Calculated properties

When PbSnO3 (Fd-3m) is measured, the band gap is 2.8 eV (powder, UV-vis diffuse reflectance). PbSnO3 [P4mm] was studied in GW (G0W0@PBE), where its calculated minimum vertical band gap equals 3.443 eV.
As measured, unstrained Si3N4 (cubic spinel, Fd-3m) has a band gap of 4.8 eV (powder, soft X-ray absorption and emission spectroscopy). beta-Si3N4 (uniaxial ε_[0001] = +3%, ε_⊥ = 0) was studied in DFT-PBEsol, where its calculated minimum vertical band gap equals 3.925 eV.
Within DFT-PBEsol, Sc4In3N7 [R-3m] ((0001)-plane biaxial strain: -1%) is found to have a calculated minimum vertical band gap of 1.485 eV.
Within GLLB-SC, Pb2MoWO8 [I-4] is found to have a calculated minimum vertical band gap of 4.219 eV.
Within HSE06@PBE, K3Cl2Br [P-6m2] (on the lattice of Rb3Cl2Br) is found to have a calculated minimum vertical band gap of 5.101 eV.
A two-dimensional (2D) nanosheet of IrNbS4 (keeping the TaNbS4 lattice) was studied in hybrid DFT (HSE06), where its calculated minimum vertical band gap equals 0.975 eV.
As measured, unstrained Cs2SnCl6 (Fm-3m) has an optical gap of 4.89 eV (powder, diffuse reflectance). vacancy-ordered double perovskite Cs2SnCl6 ((001)-plane biaxial strain: -0.75%) was studied in HSE06@PBE, where its calculated minimum vertical band gap equals 3.987 eV.
NaLiTaNbO6 [R3] was studied in DFT-PBE, where its calculated minimum vertical band gap equals 3.203 eV.
Within DFT-PBE, a two-dimensional (2D) nanosheet of Pt3GeSe4 is found to have a calculated minimum vertical band gap of 0.225 eV.
As measured, CsPbBr1.5Cl1.5 (alloy, Pnma) has a band gap of 2.6 eV (diffuse reflectance). Within DFT-PBEsol, Cs2Pb2Cl3Br3 [P-4m2] is found to have a calculated minimum vertical band gap of 1.617 eV.
Ga5AlAs6 [R3] was studied in WC, where its calculated minimum vertical band gap equals 0.584 eV.
Within HSE06@PBE, Y2PF3 [Cmmm] is found to have a calculated minimum vertical band gap of 1.927 eV.
Within PBEsol+U, Mg3Cd2O5 [I4/mmm] is found to have a calculated minimum vertical band gap of 2.075 eV.
Sn2BiNbO6 [Amm2] was studied in r²SCAN+rVV10, where its calculated minimum vertical band gap equals 2.729 eV.
MgCdTe2 [I-42d] was studied in HSE06@PBE, where its calculated minimum vertical band gap equals 2.155 eV.
Within DFT (r2SCAN), MgHg4S5 [I-4] (+3% uniaxial strain along [110], other dimensions held) is found to have a calculated minimum vertical band gap of 0.473 eV.
Within hybrid DFT (HSE06), InScAl2N4 [P3m1] (at 6 GPa) is found to have a calculated minimum vertical band gap of 2.782 eV.
Within r²SCAN0, Ga2PSb [P-4m2] is found to have a calculated minimum vertical band gap of 1.787 eV.
SnGeO4 [P2_1/c] ((001)-plane biaxial strain: +1%) was studied in HSE06@PBE, where its calculated minimum vertical band gap equals 2.337 eV.
La3ScO6 [R3] ((0001)-plane biaxial strain: +1.6%) was studied in B3LYP, where its calculated minimum vertical band gap equals 5.587 eV.
As measured, MgZnO2 (alloy, P63mc) has a band gap of 4.5 eV (film). Within PBE+U, MgZnO2 [P3m1] is found to have a calculated minimum vertical band gap of 2.397 eV.
Within HSE06@PBE, CdZn5SeTe5 [P3m1] ((11-20)-plane biaxial strain: +2.4%) is found to have a calculated minimum vertical band gap of 0.976 eV.
GaAlN2 [P3m1] ((0001)-plane biaxial strain: +1%) was studied in GW (G0W0@PBE), where its calculated minimum vertical band gap equals 4.072 eV.
Within DFT-PBEsol, GeWO5 [Pm] is found to have a calculated minimum vertical band gap of 1.324 eV.
Pb2SnTiO6 [P4mm] ((001)-plane biaxial strain: -4.5%) was studied in HSEsol, where its calculated minimum vertical band gap equals 2.877 eV.
LiH2N [Pccn] was studied in PBE+D3, where its calculated minimum vertical band gap equals 3.144 eV.
Within PBE0@PBE, wurtzite SnC [P6_3mc] ((0001)-plane biaxial strain: -0.75%) is found to have a calculated minimum vertical band gap of 2.196 eV.
Within DFT-PBEsol, TiSi2O6 [C222] is found to have a calculated minimum vertical band gap of 4.135 eV.
As measured, unstrained InGaZnO4 (R-3m) has a band gap of 3.5 eV (single crystal). InGaZnO4 [R3m] (+1.6% biaxial strain in (0001), no Poisson relaxation) was studied in HSEsol, where its calculated minimum vertical band gap equals 2.561 eV.
Experiment gives unstrained BaTiO3 (P4mm) a smallest direct gap of 3.05 eV (298 K, optical absorption). BaTiO3 [Pm] ((001)-plane biaxial strain: +1.5%) was studied in hybrid DFT (HSE06), where its calculated minimum vertical band gap equals 3.519 eV.
Within hybrid DFT (HSE06), NaLiS2 [P63/mmc] (+2.25% biaxial strain in the (0001) plane) is found to have a calculated minimum vertical band gap of 2.170 eV.
HfTiSe4 [Pc] was studied in hybrid DFT (HSE06), where its calculated minimum vertical band gap equals 1.096 eV.